Computed values

compound, space group, case, theory, remark, highest optical phonon frequency at Γ [cm^-1], measured
tetragonal Pt2AuIn, #123, -, HSE, without LO-TO splitting, 169, -
TiAu2In, Fm-3m, -, GGA-PBEsol, without LO-TO splitting, 149, -
cubic Cs2PtF6 (caesium hexafluoroplatinate(IV)), #225, -, GGA-PBEsol, without LO-TO splitting, 575, Cs2PtF6 (P-3m1): highest zone-centre phonon = 590.7 cm⁻¹ (low-temperature Raman)
tetragonal ordered Rb2Te0.5Se0.5, #123, -, vdW-DF3-opt2, without LO-TO splitting, 102, -
rhombohedral Hg6ZnS2Se5, #160, +2.25% shear strain between [0001] and [1-100], GGA-PBEsol, without LO-TO splitting, 259, -
tetragonal Sc3Ni2Cd, #123, -, HSE, without LO-TO splitting, 273, -
cubic Hf2CuPd, #225, -, HSE, without LO-TO splitting, 135, -
tetragonal Ba2Fe2OSe2F2, #139, -, SevenNet-l3i5 (machine-learned potential), without LO-TO splitting, 360, -
TiTa2CN2, P-3m1, -, GGA-PBEsol, without LO-TO splitting, 684, -
OsPSb, Pmn21, -, GGA-PBEsol, without LO-TO splitting, 460, -
monoclinic MgZnPbSnS4, #10, "+2.4% uniaxial strain along [010], other dimensions held", r²SCAN, without LO-TO splitting, 260, -
rhombohedral ZnMg3S3Se, #160, "+1.5% biaxial strain in the (11-20) plane, other dimensions held", r²SCAN, without LO-TO splitting, 384, -